DFT results

According to HSE, β-HgS (-0.75% isotropic strain within the (001) plane) (remark: doubtful: the k-mesh, or the interpolation on it, may be too coarse) has a mean atomic volume of 26 Å^3/atom. In the lab, unstrained HgS (F-43m) shows a volume of 25.05 Å³/atom (diffraction).
According to HSE, Cd4MgSe8Zn3 (P3m1) has a mean atomic volume of 26 Å^3/atom.
According to HSE, chalcopyrite CdGeP2 (I-42d) has a unit-cell parameter a of 5.762 Å, a lattice constant c of 10.84 Å, a D_calc of 4.561 g/cc, a mean NN distance of 2.393 Å, a min. Ge–1NN distance of 2.334 Å and a maximum distance from Ge to its first-shell neighbors of 2.334 Å. Experimentally, it has a = 5.741, c = 10.775 Å (chalcopyrite, 298 K) and a density of 4.48 g/cm³ (chalcopyrite).
At the r2SCAN+D3(BJ)-ATM level, C4H11NO2S (Pmn2_1) shows a mean atomic volume of 9 Å^3/atom. Experimentally, it has a volume of 8.89 Å³/atom (100 K, diffraction).